Computed values

formula; symmetry; case; observed; method; remark; result
monoclinic Cr₂W₅; #12; +2.4% biaxial strain in the (010) plane; -; SevenNet-l3i5 (machine-learned potential); -; "energy relative to the unstrained cell 8.815 meV/atom; mean in-plane stress, positive in tension 4.004 GPa"
trigonal Cs₂PuCl₆ (cesium hexachloroplutonate(IV)); #164; -; formation enthalpy -1950 kJ/mol (298 K, solution calorimetry in aqueous acid); DFT (r2SCAN); -; formation energy -2.30 eV/atom
hexagonal Zr₄ZnSnC₂; #187; -; -; PET-OMat-S (machine-learned potential); -; volume 17.7 Å³/atom
orthorhombic Cu₂CdTiSe₂Te₂; #42; -; -; hybrid DFT (HSE06); -; calculated smallest direct gap 1.336 eV
NaIn3As2S2; P-4m2; -; -; TPSSh; -; calculated smallest direct gap 1.136 eV
tetragonal AlGaSnBi₂; #131; -; -; DFT (r2SCAN); doubtful: it includes the strain energy of another functional's geometry; energy relative to the P4/nmm order 0.909 meV/atom
monoclinic Pb₆CdSnSe₈; #10; -0.5% uniaxial strain along [100]; -; hybrid DFT (HSE06); -; calculated band gap 0.46 eV
trigonal Sc₃Sb₂Te; #164; -; -; hybrid DFT (HSE06); -; lowest optical phonon at the zone centre (negative if imaginary) 91.89 cm⁻¹
tetragonal Fr₂NaLiTe₂; #115; -; -; DFT (PBEsol); -; volume 37.8 Å³/atom
orthorhombic TaNiGa; #63; -; -; DFT (PBEsol); -; volume 14.0 Å³/atom
tetragonal Ag₂Rh₅; #139; -; -; PET-OMat-S (machine-learned potential); -; bulk modulus 171 GPa
rhombohedral CrCoF₆; #148; -; -; SCAN+rVV10; -; largest spin moment on one atom 3.108 μB
tetragonal LiAlSe₂ (lithium aluminum diselenide); #122; -2.4% uniaxial strain along [100]; -; DFT (r2SCAN); -; mean electron effective mass 0.39 m_e
tetragonal KNi₂Te₂; #139; -; -; vdW-DF-cx; -; volume 23.1 Å³/atom
triclinic C₈H₁₂S₄; #2; at 0.5 GPa; -; TASK; doubtful; hole mass (harmonic mean over directions) 2.433 m_e
orthorhombic CsNiO₂; #63; spins ferromagnetic; -; DFT (r2SCAN); -; "lattice constant a 5.326 Å; lattice constant b 12.16 Å; lattice constant c 5.390 Å; density 4.256 g/cm³; mean distance to the nearest neighbour 2.102 Å"
triclinic HgGaCl₄; #2; +2.4% uniaxial strain along [100]; -; r²SCAN+D3(BJ); -; volume 27.0 Å³/atom
chalcopyrite CdSiAs2; I-42d; at 4 GPa; CdSiAs2 (chalcopyrite, I-42d) at ambient pressure: band gap 1.55 eV (at Γ); PBEsol0; -; calculated smallest direct gap 2.234 eV
tetragonal Zr₆WPd; #139; -; -; DFT (PBEsol); -; formation energy -0.12 eV/atom
tetragonal Ti₄RuCo₄Ni; #123; -; -; PET-OMat-S (machine-learned potential); without LO-TO splitting; highest zone-center phonon frequency 336 cm-1
trigonal MoVTe₄; #164; -1% biaxial strain in the (0001) plane; -; hybrid DFT (HSE06); -; calculated band gap 0.69 eV
Fe3Se4; Fd-3m; -; -; PBEsol+DMFT; not the ground state; "largest lasting moment of a d shell in the paramagnet 2.690 μB; largest instantaneous moment of a d shell 2.919 μB"
monoclinic MnAu₅; #12; -; -; PET-OMat-S (machine-learned potential); -; volume 17.5 Å³/atom
AsAl3N3Sb; Cm; -; -; MACE-MPA-0 (machine-learned potential); -; "shear modulus (Hill average) 19.40 GPa; Young's modulus (Hill average) 50.33 GPa; Poisson's ratio (Hill average) 0.297; longitudinal speed of sound in a polycrystal 4.423 km/s; transverse speed of sound in a polycrystal 2.378 km/s; elastic Debye temperature 294.5 K"